Simulation summary

Compound	Symmetry	System	Theory	Remark	Result	lab value
Li₂HfN₂	P3̄m1, #164	-	GLLB-SC	-	calculated minimum direct band gap 4.339 eV	-
ordered Ta₀.₅Nb₀.₅Bi	Imm2, #44	-	DFT (r2SCAN)	-	volume 23.0 A^3/atom	-
Ga₂InN₃	P6₃mc, #186	-	DFT (r2SCAN)	-	calculated electronic band gap 0.79 eV	-
ordered In₀.₅Ga₀.₅P₀.₅Sb₀.₅	P3m1, #156	at 3 GPa	PET-OMAD-S+D3(BJ) (machine-learned potential)	-	lowest q = 0 optical phonon frequency ν_opt (minus sign if imaginary) 33.65 cm-1	-
LaMn₂Si₂	I4/mmm, #139	-	DFT (PBEsol)	-	net magnetic moment μ 0.73 μB/atom	net moment 0.688 μB/atom (give or take 0.08, the ferromagnetic component of a canted order, at 3 K, by neutron diffraction, on a powder)
w-BN	P63mc	+3% biaxial strain in the (0001) plane	HSEsol	-	calculated minimum direct band gap 9.281 eV	BN (hexagonal layered, P63/mmc): smallest direct gap 6.36 eV (film, 300 K, photocurrent excitation spectroscopy)
wurtzite cadmium telluride	P6₃mc, #186	-	Stillinger-Weber (force field)	-	volume 34.0 A^3/atom	CdTe (F-43m): volume 34.01 Å³/atom (diffraction)
Cd6S3Se2Te	Cm	-0.8% uniaxial strain along [010]	DFT (PBE)	-	calculated electronic band gap 0.38 eV	-
carbon	-	freestanding sheet, +2% uniaxial strain in its plane, at right angles to a shortest lattice vector, other dimensions held	DFT (PBEsol)	doubtful: the k-mesh, or the interpolation on it, may be too coarse; without LO-TO splitting	top zone-centre optical mode 1533 cm-1	-
yttrium orthoaluminate	R3̄c, #167	-	DFT (r2SCAN)	-	calculated minimum direct band gap 5.809 eV	-
SnSi₅Ge₆	Pm, #6	+0.8% uniaxial strain along [100]	PET-OMAD-S (machine-learned potential)	-	volume 22.4 A^3/atom	-
EuRu₂GaAs	I4mm, #107	+0.75% biaxial strain in the (001) plane	DFT (PBE)	-	relative change in the (001) interplanar spacing -0.761 %	-
Au₇Ag	Pmmm, #47	+1.5% uniaxial strain along [001], other dimensions held	DFT (PBEsol)	-	avg. NN distance rNN 2.888 Å; shortest center-to-vertex distance in the Ag coordination polyhedron 2.892 Å; first-shell Ag bond distance (max.) 2.894 Å	-
CaPbHf₂O₆	Pmm2, #25	-	DFT (PBEsol)	doubtful	hole effective mass mh* harmonically averaged over directions 2.164 m₀	-
cristobalite-like GeSe2	I-42d	-2.4% uniaxial strain along [100], other dimensions held	DFT (r2SCAN)	-	calculated electronic band gap 1.58 eV	unstrained GeSe2 (amorphous): optical gap 2.2 eV (optical absorption)
ZnSiCl₆	P3, #143	-	DFT (PBE)	-	conduction-band effective mass 1.49 m₀	-
NaYAsBr	R3m, #160	+2% biaxial strain in the (0001) plane, other dimensions held	DFT (LDA)	-	lowest q = 0 optical phonon frequency ν_opt (minus sign if imaginary) 68.70 cm-1; mean high-frequency relative permittivity 6.676	-
ordered W₀.₂₅Mo₀.₇₅S₁.₂₅Se₀.₇₅	Pm, #6	+3% uniaxial strain along [010], other dimensions held	GFN1-xTB (tight binding)	doubtful: it relaxed to a cell whose proportions differ from the given one's by over 8%	strain energy 7.339 meV atom⁻¹; stress along the uniaxial loading direction (positive for tension) 4.122 GPa	-
TaNb₂N₃	P6̄m2, #187	-1% uniaxial strain along [11-20]	DFT (PBEsol)	-	calculated electronic band gap 0.00 eV	-
Fe₃PdPtNi	P3m1, #156	on the lattice of Fe3CoPtNi	DFT (LDA)	doubtful	electronic density of states near the Fermi level (within about 0.2 eV) 0.659 states/eV per atom	-
Y₂CdSe₄	P3m1, #156	at 1.5 GPa	DFT (PBE)	-	volume 32.9 A^3/atom	-
AuNiPdSn	P3m1	-	DFT (PBE)	-	E_form -0.02 eV/atom	-
rutile (titanium dioxide)	-	-	DFT (PBEsol)	-	E_form -3.11 eV/atom	formation enthalpy -218 kcal/mol (rutile, 298 K)
ordered InGa₀.₅Al₀.₅O₃	R3, #146	-	DFT (PBE)	-	E_form -1.92 eV/atom	-
ordered Sn₀.₅Ge₀.₅Se₀.₂₅Te₀.₇₅	Cm, #8	+1.5% uniaxial strain along [001]	DFT (PBE)	doubtful: the gap is so narrow that the bands may be inverted	hole effective mass mh* harmonically averaged over directions 0.365 m₀	-
alpha-bismuth	-	+3% uniaxial strain along [1-100]	DFT (PBEsol)	doubtful: the cells may differ in a second way, such as a distortion that only some of them made, so their differences needn't come from the stated change	average transverse strain -1.712 %	-
TiNi₄Al	F4̄3m, #216	-	MACE-MPA-0 (machine-learned potential)	-	lowest q = 0 optical phonon frequency ν_opt (minus sign if imaginary) -46.56 cm-1	-
α-copper indium diselenide	-	+0.8% biaxial strain in the (100) plane	PET-OMat-S (machine-learned potential)	-	volume 25.5 A^3/atom	unstrained CuInSe2 (I-42d): volume 24.26 Å³/atom (diffraction)
Cr₂VAs₂I₂	C2/m, #12	+2% biaxial strain in the (001) plane, other dimensions held	DFT (PBEsol)	doubtful	electronic density of states near the Fermi level (within about 0.2 eV) 0.342 states/eV per atom; spin polarisation in the vicinity of the Fermi level 85.71 %	-
LiNbO3-type zinc metagermanate	-	-1% biaxial strain in the (0001) plane	rigid-ion Morse (force field)	-	strain energy 2.893 meV atom⁻¹; average in-plane stress (tensile positive) -4.964 GPa	-
ordered Cd₀.₅Zn₀.₅S	P4̄m2, #115	-1.5% uniaxial strain along [100]	DFT (PBE)	-	strain energy 1.191 meV atom⁻¹; stress along the uniaxial loading direction (positive for tension) -1.014 GPa	-
Si2O3H2	R-3	-	HSE06@PBE	-	calculated minimum direct band gap 8.257 eV	-